DFT results

Crystal & Space group & Case & Functional & Result & experimental value \\
\hline
Rh2MgO4 & Fd-3m, cubic & temperature: 300, grain: 50 & Boltzmann equation in PET-MAD, on a structure that the potential relaxed and DFT didn't & mean lattice thermal conductivity at 300 K by the Boltzmann equation in a learned potential 52.43 W/(m K); lattice thermal conductivity in its best direction at 300 K by the Boltzmann equation in a learned potential 52.43 W/(m K); lattice thermal conductivity in its worst direction at 300 K by the Boltzmann equation in a learned potential 52.43 W/(m K); ratio of the best direction's lattice thermal conductivity to the worst's at 300 K by the Boltzmann equation in a learned potential 1.00; mean lattice thermal conductivity with one isotope of each element at 300 K by the Boltzmann equation in a learned potential 52.69 W/(m K); mean width of the phonons, as a share of their frequency, at 300 K by the Boltzmann equation in a learned potential 0.55 % & - \\
K2Zn3O4 & C2/c & - & r2SCAN & density 4.30 g/cm³; energy above competing phases -17 meV/atom; cohesive energy 3.53 eV/atom & - \\
Sc4PdZn3 & P4/mmm & (104) surface & r2SCAN & work function 3.83 eV & - \\
Rb2Te3 (011) & Pnma, orthorhombic & - & r2SCAN & surface energy 0.15 J/m² & - \\
PbSc3N & Pm-3m, cubic & no spin & r²SCAN+rVV10 & density 6.68 g/cm³; cohesive energy 5.34 eV/atom; states at Fermi level 0.611 per eV per atom & - \\
ilmenite-type SnCaO3 & - & temperature: 300 & HSE06 & lattice thermal conductivity in its best direction at 300 K by the Boltzmann equation in HSE06 13.32 W/(m K); mean lattice thermal conductivity with one isotope of each element at 300 K by the Boltzmann equation in HSE06 12.10 W/(m K); share of the heat-carrying phonons' scattering that is by four-phonon collisions at 300 K by the Boltzmann equation in HSE06 3.4 %; free path beyond which half of the heat is carried at 300 K by the Boltzmann equation in HSE06 68.6 nm; lattice thermal conductivity along a at 300 K by the Boltzmann equation in HSE06 13.32 W/(m K); lattice thermal conductivity along b at 300 K by the Boltzmann equation in HSE06 13.32 W/(m K) & SnCaO3 (Pnma): thermal conductivity = 0.0333 W/(cm K) (ceramic, 338.6 K, sample density 5.08 g/cm3, water absorption 0.57%, longitudinal heat flow) \\
CaZrGe2O7 & C2 & element: Ca & r²SCAN, harmonic & lowest optical phonon at Γ (negative if imaginary) by r2SCAN 50 cm⁻¹; highest phonon at Γ without the LO shift by r2SCAN 896 cm⁻¹; lowest phonon among the waves that double the cell (negative if imaginary) by r2SCAN 35 cm⁻¹; most imaginary phonon (negative, or 0 if there is none) by r2SCAN 0 cm⁻¹; top of the phonon spectrum by r2SCAN 924 cm⁻¹; mean phonon frequency by r2SCAN 385 cm⁻¹ & - \\
β-Si3N4 & - & temperature: 300, grain: 1 & HSE06 & lattice thermal conductivity along c at 300 K by the Boltzmann equation in HSE06 325.25 W/(m K) & thermal conductivity = 180 W/(m K) (β, along c, individual grain in sintered ceramic, thermoreflectance microscopy) \\
Rh2Hf & Cmmm, orthorhombic & - & phonons alone in r²SCAN, at 300 K & mean free path of electrons at 300 K in r2SCAN 8.6 nm & - \\
SnP2Se3S3 & R3, rhombohedral & - & r²SCAN+rVV10 & computed band gap 1.02 eV & - \\
β-Nb2N & - & - & OFR2 & energy of formation -1.07 eV per atom & formation enthalpy = -255.6 kJ/mol, or -0.8832 eV/atom (298.15 K, combustion bomb calorimetry) \\
Ti5Se4 & I4/m, tetragonal & - & r2SCAN & energy of formation -1.18 eV per atom & - \\
RhScTe & F-43m, cubic & - & r²SCANh & electronic permittivity 13.61; lowest optical vibration at Γ 173 cm⁻¹; highest vibration at Γ, with the longitudinal shift 257 cm⁻¹ & - \\
AuRb2I4 & P4/mmm, tetragonal & - & Boltzmann equation in r²SCAN & mean width of the phonons, as a share of their frequency, in r2SCAN at 300 K 13.7 % & - \\
Zr3AuO & Cmcm & - & r2SCAN & density 9.24 g/cm³; energy above competing phases -11 meV/atom; cohesive energy 6.12 eV/atom; states at Fermi level 0.65 per eV per atom & - \\
Mg2As2O7 & C2, monoclinic & - & r2SCAN & shear modulus 55 GPa; Young's modulus 143 GPa & - \\